{"formula": "NbNi₂", "sg": "P6/mmm", "xc": "PBEsol", "calculated energy band gap [eV]": 0.0}
{"formula": "Li₂YBiTe₄", "sg": "P2/m", "xc": "B3PW91", "calculated energy band gap [eV]": 2.2}
{"formula": "Y2O3", "sg": "R-3c", "xc": "LDA", "calculated energy band gap [eV]": 4.4, "experiment": "Y2O3 (Ia-3): band gap = 5.6 eV (approximate)"}
{"formula": "YAgSe2", "sg": "P3m1", "xc": "WC", "calculated energy band gap [eV]": 1.5}
{"formula": "Y6Zn4AlGa", "sg": "C2/m", "xc": "HSE06", "calculated energy band gap [eV]": 0.0}
{"formula": "β-HgS", "sg": "F-43m", "xc": "r2SCAN0", "calculated energy band gap [eV]": 1.2, "experiment": "HgS (F-43m): optical gap = 0.54 eV (film, absorption edge from transmission and reflection)"}
{"formula": "V₂CPb", "sg": "P6₃/mmc", "xc": "PBEsol", "calculated energy band gap [eV]": 0.0}
{"formula": "CaLaBiTe", "sg": "R3m", "xc": "r²SCAN", "calculated energy band gap [eV]": 0.6}
{"formula": "RuPt₃", "sg": "I4/mmm", "xc": "PBEsol", "calculated energy band gap [eV]": 0.0}
{"formula": "CdHg₂SnTe₄", "sg": "I-4", "case": "on the lattice of CdHg2ZnTe4", "xc": "CAM-B3LYP", "calculated energy band gap [eV]": 2.9}
{"formula": "K₂WO₄", "sg": "I-42m", "xc": "HSE12", "calculated energy band gap [eV]": 6.4}
{"formula": "La6MnZnN2", "sg": "I4/mmm", "xc": "PBEsol+DMFT", "calculated energy band gap [eV]": 0.0}